Calculated properties

| Compound | Space group | System | Theory | Remark | Calculated min. direct gap [eV] | measured |
|---|---|---|---|---|---|---|
| Cd6S3Se2Te | Cm | - | PBE0@PBE | - | 2.004 | - |
| HSeY | P-6m2 | - | r2SCAN+rVV10 | - | 2.335 | - |
| K3ZnH5 (potassium zinc hydride) | I4/mcm | -1.5% biaxial strain parallel to (001) | HSE06@PBE | - | 4.858 | - |
| ε-FeSi | P213 | +0.8% uniaxial strain along [111] | HSE03 | doubtful: the step to a band edge, which was taken from another method's bands, may not hold here | 1.284 | unstrained FeSi (cubic FeSi (B20), P213): smallest direct gap 0.07 eV (single crystal, 7 K, spectroscopic ellipsometry) |
| Mo2Se3Te | P3m1 | - | HSE06 | - | 1.552 | Mo2Se3Te (alloy, P63/mmc): optical gap 1.42 eV (1 layer, photoluminescence peak) |
| spinel Ga2O4Zn | - | - | HSE06@PBE | - | 4.131 | - |
| AlB5N6 | P-62m | -3% uniaxial strain parallel to [1-100] | PBE+D3(BJ) | - | 3.821 | - |
| hexagonal K3Sb | - | +2% biaxial strain parallel to (0001) | HSE06@PBE | - | 0.909 | K3Sb (hexagonal, P63/mmc): band gap 1.1 eV (n-type photocathode) |
| Cd2SnMgO4 | P4mm | at 2.5 GPa | HSE03 | - | 1.608 | - |
| GeLi8O6 | P6_3cm | - | PBE0@PBE | - | 6.482 | - |
| PbAl2HfO6 (lead aluminum hafnium oxide) | P4/mmm | - | HSE06@PBE | - | 4.121 | - |
| As3SbSeTe5 | Cm | - | PBE | - | 0.486 | - |